Q: What does PBEsol give for the (110) face of Cr1 V1 (Imma, no. 74) (film 7.0 angstroms in thickness)?
A: The calculated band gap is 0.00 eV.

Q: What does r2SCAN give for the (010) surface of La6C2N (C2/m) (7.3 Å film)?
A: The calculated band gap is 0.00 eV.

Task: estimate the LDA result for the (001) face of scheelite-type CsTcO4 (film 13.9 angstroms in thickness).
Answer: calculated band gap 3.67 eV

Q: What does PBEsol give for Hf3 Ru1 S1 Zr3 (P1, no. 1)?
A: The calculated band gap is 0.00 eV.

Task: estimate the DD-RSH-CAM result for F10 Ga2 Ge1 Pb1 (C2, no. 5).
Answer: calculated band gap 7.40 eV

Q: What does HSE06+D3(BJ) give for Nb1 S4 Ta1 (P2/m, no. 10)?
A: The calculated band gap is 0.00 eV.

Q: What does HSE06 give for In3 Ni1 Pd2 (P4/mmm, no. 123)?
A: The calculated band gap is 0.00 eV.

Task: estimate the PBEsol result for La1 Pt4 Sc2 Y1 (P4/mmm, no. 123).
Answer: calculated band gap 0.00 eV

Q: What does r2SCAN give for the (110) face of Hf1 Ir2 Zn1 (Fm-3m, no. 225) (film 4.4 angstroms in thickness)?
A: The calculated band gap is 0.00 eV.

Task: estimate the HSE06 result for the (010) surface of PtNi2Ag3O6 (C2/m) (4.5 Å film) (remark: doubtful).
Answer: calculated band gap 0.47 eV

Task: estimate the PBEsol result for the (001) face of tetragonal Na3SbS4 (film 10.8 angstroms in thickness).
Answer: calculated band gap 2.04 eV

In experiments on In0.8Ga0.2As (alloy, zinc blende, F-43m), the band gap is 0.56 eV (film, 77 K, photoluminescence).
Task: estimate the HISS result for the (100) face of As5 Ga1 In4 (I-4, no. 82) (film 4.7 angstroms in thickness).
Answer: calculated band gap 0.00 eV

Task: estimate the r2SCAN+D3(BJ) result for NiTeBr (P-1) (remark: doubtful: a missing or small moment may come from starting with too little spin, or none).
Answer: calculated band gap 0.00 eV

In experiments on bulk Hf1 S2 (P-3m1), the band gap is 1.96 eV.
Task: estimate the HSE12 result for a freestanding sheet of Hf1 S2 (R-3m, no. 166) (3L).
Answer: calculated band gap 2.28 eV

Q: What does HISS+SOC give for the (11-20) face of Ge3 Se3 Sn1 Te1 (R3m, no. 160) (film 8.1 angstroms in thickness)?
A: The calculated band gap is 1.35 eV.

Q: What does HISS give for the (101) face of Ba1 Fe2 Si2 (I4/mmm, no. 139) (film 3.8 angstroms in thickness)?
A: The calculated band gap is 0.00 eV.

Q: What does HSE06 give for the (100) face of Al2 Ir1 Ti1 (I-4m2, no. 119) (film 11.7 angstroms in thickness)?
A: The calculated band gap is 0.00 eV.

Q: What does HSE06 give for Cu2 Mg1 S2 Se2 Si1 (Fmm2, no. 42)?
A: The calculated band gap is 2.47 eV.

Task: estimate the v2-sregTM result for Bi2 In1 Se4 (R-3m, no. 166).
Answer: calculated band gap 0.00 eV

Task: estimate the HSE12s result for the (110) face of Cd1 F6 Mg1 Rb2 (Fm-3m, no. 225) (film 11.9 angstroms in thickness).
Answer: calculated band gap 5.47 eV

Task: estimate the HISS result for the (010) face of monoclinic Ba2BiSbO6 (film 6.0 angstroms in thickness).
Answer: calculated band gap 4.36 eV

Q: What does HISS give for the (110) face of N3 O2 Zr8 (C2/m, no. 12) (film 5.5 angstroms in thickness)?
A: The calculated band gap is 0.00 eV.

Task: estimate the HSE06 result for a (10-10)-oriented slab of Ga1 Sc3 (~11 Å thick, outermost Sc replaced by Ti).
Answer: calculated band gap 0.00 eV

Task: estimate the HSE06 result for Sc2CuS (Cmcm).
Answer: calculated band gap 0.00 eV

Q: What does BEEF-vdW give for a (110)-oriented slab of Co1 Mo4 Ta5 (~9 Å thick, outermost Co replaced by Pt)?
A: The calculated band gap is 0.00 eV.

Q: What does HISS give for the (10-11) surface of Hf10Ga6C (P-31m) (8.7 Å film)?
A: The calculated band gap is 0.00 eV.

Task: estimate the HISS result for the (11-20) face of Al1 Co1 Rh1 Ru1 (P3m1, no. 156) (film 6.8 angstroms in thickness).
Answer: calculated band gap 0.00 eV

Task: estimate the evGW0@r2SCAN result for Ge6 S1 Se3 Sn2 Te4 (Pm, no. 6) (remark: doubtful: the k-points may have missed a band edge, or a crossing of bands).
Answer: calculated band gap 0.33 eV

Task: estimate the r2SCAN result for Ta4WMn5 (P4/mmm).
Answer: calculated band gap 0.00 eV

Measurements on bulk Cd1 Se1 (phase not stated) find a band gap of 1.67 eV (300 K, direct; zincblende and wurtzite not distinguished).
Q: What does PBEsol give for the (101) face of Cd1 Se1 (P42/mnm, no. 136) (film 11.2 angstroms in thickness)?
A: The calculated band gap is 1.35 eV.

Task: estimate the HSE06 result for Ge1 In4 Sb2 Se1 (Fmm2, no. 42).
Answer: calculated band gap 0.21 eV

Task: estimate the DD-RSH-CAM result for BaZrSn2O7 (C2).
Answer: calculated band gap 5.56 eV